{"compound": "LaAl3O6", "space_group": "C2/m", "method": "r2SCAN", "magnetic moment per atom [μ_B/atom]": 0.00}
{"compound": "CaAg6", "space_group": "I4/mmm", "method": "r2SCAN", "magnetic moment per atom [μ_B/atom]": 0.00}
{"compound": "K3C4S", "space_group": "R-3m", "method": "r²SCAN+rVV10", "bulk modulus B_0 [GPa]": 36}
{"compound": "Au4Al3", "space_group": "R-3m", "method": "r2SCAN", "magnetic moment per atom [μ_B/atom]": 0.00}
{"compound": "LiThSb2", "space_group": "Pbcm", "method": "optB86b-vdW", "heat of formation [eV/atom]": -0.75}
{"compound": "nickel monosulfide", "space_group": "P4_2/mmc", "system": "non-spin-polarized", "method": "r2SCAN", "atomic volume [Å3/atom]": 15.6, "lab value": "NiS (R3m): volume = 14.02 Å³/atom (diffraction)"}
{"compound": "MoAlGe2", "space_group": "P4_2/mnm", "method": "r2SCAN", "ρ [g/cm^3]": 5.94, "energy above the lowest-energy combination of other phases [meV atom⁻¹]": 211, "E_coh [eV/atom]": 4.23, "density of states at the Fermi level [per eV per atom]": 0.09}
{"compound": "CaBeBCN", "space_group": "P4/mbm", "method": "r2SCAN", "heat of formation [eV/atom]": -0.84}
{"compound": "TiVO3", "space_group": "R32", "method": "r²SCAN+U", "magnetic moment per atom [μ_B/atom]": 0.00}
{"compound": "ZrGeAs", "space_group": "P4/nmm", "system": "spin-orbit: if heavy", "method": "phonons alone in r²SCAN, at 300 K", "phonon-limited electrical resistivity at 300 K (r2SCAN, including any spin-orbit correction) [micro-ohm cm]": 20.57, "electron MFP at 300 K (r²SCAN, incl. SOC correction if any) [nm]": 8.5}
{"compound": "Ge7Se", "space_group": "P2/m", "system": "temperature: 300", "method": "Boltzmann equation in r²SCAN", "mean relative phonon linewidth at 300 K (r2SCAN) [%]": 0.5, "fractional contribution of intermode tunnelling to κ_ph at T = 300 K from the phonon Boltzmann equation in r2SCAN [%]": 2.45}
{"compound": "InMoO4", "space_group": "Cmmm", "method": "r²SCAN+U", "ρ [g/cm^3]": 6.31, "energy above the lowest-energy combination of other phases [meV atom⁻¹]": 8}